First-principles data

Q: What does r²SCAN give for CuAu$_{5}$Sn$_{4}$ (space group I4)?
A: The cell volume per atom is 21 A^3/atom.

Task: estimate the GGA-PBEsol result for Y$_{4}$SeS$_{7}$ (space group P1).
Answer: cell volume per atom 23 A^3/atom

Q: What does r²SCAN give for Hf5TaAg2 (space group P-4m2)?
A: The cell volume per atom is 20 A^3/atom.

Q: What does GGA-PBEsol give for Nb$_{2}$Pd$_{3}$ (space group Fmmm)?
A: The cell volume per atom is 15 A^3/atom.

Task: estimate the SevenNet-l3i5 (machine-learned potential) result for La$_{4}$Ti$_{2}$N$_{4}$TeS$_{3}$ (space group Amm2).
Answer: cell volume per atom 19 A^3/atom

Q: What does MACE-MPA-0 (machine-learned potential) give for Cd$_{2}$Hg$_{2}$ZnSe$_{2}$S$_{3}$ (space group Cm)?
A: The cell volume per atom is 27 A^3/atom.

Q: What does HISS give for K2NaLi3Ni2O4 (space group C222)?
A: The cell volume per atom is 14 A^3/atom.

Q: What does PET-OMat-S (machine-learned potential) give for Hf3ZrIr4Ni4 (space group Cm)?
A: The cell volume per atom is 16 A^3/atom.

Task: estimate the PET-OMat-S (machine-learned potential) result for CsHSe (space group R3m).
Answer: cell volume per atom 36 A^3/atom

Q: What does PET-MAD-S 1.6 (machine-learned potential) give for In$_{4}$NP$_{2}$As (space group Cm)?
A: The cell volume per atom is 23 A^3/atom.

Q: What does HSE06 give for Au4In4Te3Se5 (space group P1)?
A: The cell volume per atom is 32 A^3/atom.

Q: What does r²SCAN give for CoSn$_{4}$ (space group I4$_{1}$/acd)?
A: The cell volume per atom is 22 A^3/atom.

Q: What does GGA-PBEsol give for AuAl (space group P6$_{3}$/mcm)?
A: The cell volume per atom is 19 A^3/atom.

Task: estimate the GGA-PBEsol result for Zr$_{5}$C$_{4}$ (space group R-3m).
Answer: cell volume per atom 14 A^3/atom

Q: What does r²SCAN+D3(BJ) give for Bi$_{3}$Te$_{4}$ (space group R-3m)?
A: The cell volume per atom is 35 A^3/atom.

Task: estimate the r²SCAN result for La$_{4}$AlSbSe$_{2}$ (space group P2/m).
Answer: cell volume per atom 32 A^3/atom

Task: estimate the r²SCAN result for Sr$_{5}$MgSn$_{2}$O (space group Cm).
Answer: cell volume per atom 30 A^3/atom

Q: What does PET-OMat-S (machine-learned potential) give for TiWRu$_{3}$CoNi$_{2}$ (space group P-4m2)?
A: The cell volume per atom is 13 A^3/atom.

Q: What does MACE-MPA-0 (machine-learned potential) give for In$_{4}$Bi$_{3}$Sb (space group P-43m)?
A: The cell volume per atom is 38 A^3/atom.

Task: estimate the r²SCAN result for Na$_{3}$CuHg$_{2}$Ge$_{2}$S$_{8}$ (space group C2).
Answer: cell volume per atom 24 A^3/atom

Task: estimate the GGA-PBEsol result for V (space group Fd-3m).
Answer: cell volume per atom 13 A^3/atom
As measured, V (Im-3m) has a volume of 13.94 Å³/atom (diffraction).

Q: What does GGA-PBEsol give for ScNi$_{2}$Pt$_{2}$Au (space group Imm2)?
A: The cell volume per atom is 15 A^3/atom.

Q: What does PET-OMat-S (machine-learned potential) give for Mn$_{2}$Co$_{2}$SiGe (space group Pmn2$_{1}$)?
A: The cell volume per atom is 12 A^3/atom.

Task: estimate the r²SCAN result for Ba$_{8}$Ir$_{4}$Al$_{3}$Ga (space group R3m).
Answer: cell volume per atom 37 A^3/atom

Q: What does GGA-PBEsol give for Sc$_{2}$TaNbO$_{8}$ (space group P2)?
A: The cell volume per atom is 12 A^3/atom.

Q: What does GGA-PBEsol give for RuIr$_{3}$Co$_{2}$ (space group P-1) (remark: not the ground state)?
A: The cell volume per atom is 13 A^3/atom.

Q: What does GGA-PBEsol give for La$_{4}$Zn$_{2}$In (space group R-3m)?
A: The cell volume per atom is 28 A^3/atom.

Q: What does HSE06+D3 give for Hf$_{3}$Zr$_{2}$S$_{8}$Te$_{2}$ (space group Cm)?
A: The cell volume per atom is 25 A^3/atom.

Task: estimate the PET-OMat-S (machine-learned potential) result for LaB2 (space group P6/mmm).
Answer: cell volume per atom 14 A^3/atom

Q: What does PET-OMAD-S+D3(BJ) (machine-learned potential) give for CdClI (space group P2$_{1}$/m)?
A: The cell volume per atom is 29 A^3/atom.

Q: What does r²SCAN give for Mo4AlS8 (space group I-4m2)?
A: The cell volume per atom is 18 A^3/atom.
Experiment gives Mo4AlS8 (F-43m) a volume of 17.65 Å³/atom (diffraction).

Q: What does EAM (force field) give for Pt$_{2}$Pd$_{5}$ (space group C2/m)?
A: The cell volume per atom is 15 A^3/atom.